DFT results

Formula, Space group, experiment, Method, Mean atomic volume [Å³/atom]
D1a Ni₄W, -, volume = 11.67 Å³/atom (diffraction), HSE, 11.3
AgCu₃Ge₂S₆, P1, -, HSE, 19.5